How well do first-principles methods describe K2TeCl6 (Fm-3m)?

Lattice constant a. Measurements give 10.16 Å (K2PtCl6 type (J1_1)). Calculations give 10.38 Å with DFT-PBE and 9.749 Å with DFT (LDA).

Volume. In the lab it is 28.96 Å³/atom (diffraction). Calculations give 31.09 Å³/atom with PET-OMat-S (machine-learned potential), 28.98 Å³/atom with DFT-r2SCAN, 26.59 Å³/atom with PET-OMAD-S+D3(BJ) (machine-learned potential), 29.33 Å³/atom with revPBE+D3, 25.74 Å³/atom with DFT (LDA), 28.72 Å³/atom with DFT-PBEsol, 31.05 Å³/atom with DFT-PBE and 31.42 Å³/atom with MACE-MPA-0 (machine-learned potential).